Computed values

Hf$_2$GaN (hafnium gallium nitride) (Cm)
functional: PET-OMAD-S (machine-learned potential)
volume per atom: 15.2 Å³/atom

CdSe (P3221)
functional: rVV10
volume per atom: 26.0 Å³/atom
observed: CdSe (P63mc): volume = 28.05 Å³/atom (diffraction)